DFT results

[MACE-MPA-0+D3(BJ) (machine-learned potential)] PtS2Se2Sn in P2/m (remark: without LO-TO splitting): maximum zone-center phonon frequency (no LO-TO splitting) = 300 cm⁻¹
[MACE-MPA-0 (machine-learned potential)] Ge2AlTaO6 in Fm-3m (remark: without LO-TO splitting): maximum zone-center phonon frequency (no LO-TO splitting) = 863 cm⁻¹
[PET-OMAD-S (machine-learned potential)] Nb2WMoSi8 in Cmm2 (remark: without LO-TO splitting): maximum zone-center phonon frequency (no LO-TO splitting) = 385 cm⁻¹
[MACE-MPA-0 (machine-learned potential)] scandium niobate in P-4m2 (remark: without LO-TO splitting): maximum zone-center phonon frequency (no LO-TO splitting) = 613 cm⁻¹
[PBEsol] beta-Si3N4 in P63/m, at 7.5 GPa (remark: without LO-TO splitting): maximum zone-center phonon frequency (no LO-TO splitting) = 1078 cm⁻¹; vs measured: Si3N4 (P63/m) at ambient pressure: highest zone-centre phonon = 1047 cm⁻¹ (Raman)
[PET-OMAD-S (machine-learned potential)] ordered AlP0.75Sb0.25 in Amm2 (remark: without LO-TO splitting): maximum zone-center phonon frequency (no LO-TO splitting) = 426 cm⁻¹
[PET-MAD-S 1.6 (machine-learned potential)] hexagonal tungsten disilicide in P6222, ε_biax = -2% in the (11-20) plane (remark: without LO-TO splitting): maximum zone-center phonon frequency (no LO-TO splitting) = 467 cm⁻¹; vs measured: WSi2 (I4/mmm): highest zone-centre phonon = 450 cm⁻¹ (film, Raman scattering)
[PBEsol] wurtzite CdS in P63mc, -1% biaxial strain in the (10-10) plane (remark: without LO-TO splitting): maximum zone-center phonon frequency (no LO-TO splitting) = 300 cm⁻¹; vs measured: CdS (F-43m): highest zone-centre phonon = 246 cm⁻¹ (film, 4.1 nm, 100 K, in situ resonant Raman)
[PET-OMat-S (machine-learned potential)] N2VW in P-3m1 (remark: without LO-TO splitting): maximum zone-center phonon frequency (no LO-TO splitting) = 576 cm⁻¹
[PET-OMat-S (machine-learned potential)] AsFe6Ge in R-3m (remark: without LO-TO splitting): maximum zone-center phonon frequency (no LO-TO splitting) = 264 cm⁻¹
[LDA] wurtzite magnesium selenide in P63mc (remark: without LO-TO splitting): maximum zone-center phonon frequency (no LO-TO splitting) = 297 cm⁻¹
[PBEsol] MgScGaO4 in R3m (remark: without LO-TO splitting): maximum zone-center phonon frequency (no LO-TO splitting) = 662 cm⁻¹
[PET-OMat-S (machine-learned potential)] WZ gallium arsenide (remark: without LO-TO splitting): maximum zone-center phonon frequency (no LO-TO splitting) = 252 cm⁻¹; vs measured: GaAs (P63mc): highest zone-centre phonon = 267 cm⁻¹ (nanostructure, Raman scattering at room temperature)
[PET-OMat-S (machine-learned potential)] Ta2WSi6 in C222 (remark: without LO-TO splitting): maximum zone-center phonon frequency (no LO-TO splitting) = 416 cm⁻¹
[PET-OMat-S (machine-learned potential)] CrN6Zr5 in Pmmm (remark: without LO-TO splitting): maximum zone-center phonon frequency (no LO-TO splitting) = 558 cm⁻¹
[PBE] ZrTe2, sheet, +1% uniaxial strain along a shortest lattice vector, other dimensions held (remark: without LO-TO splitting): maximum zone-center phonon frequency (no LO-TO splitting) = 208 cm⁻¹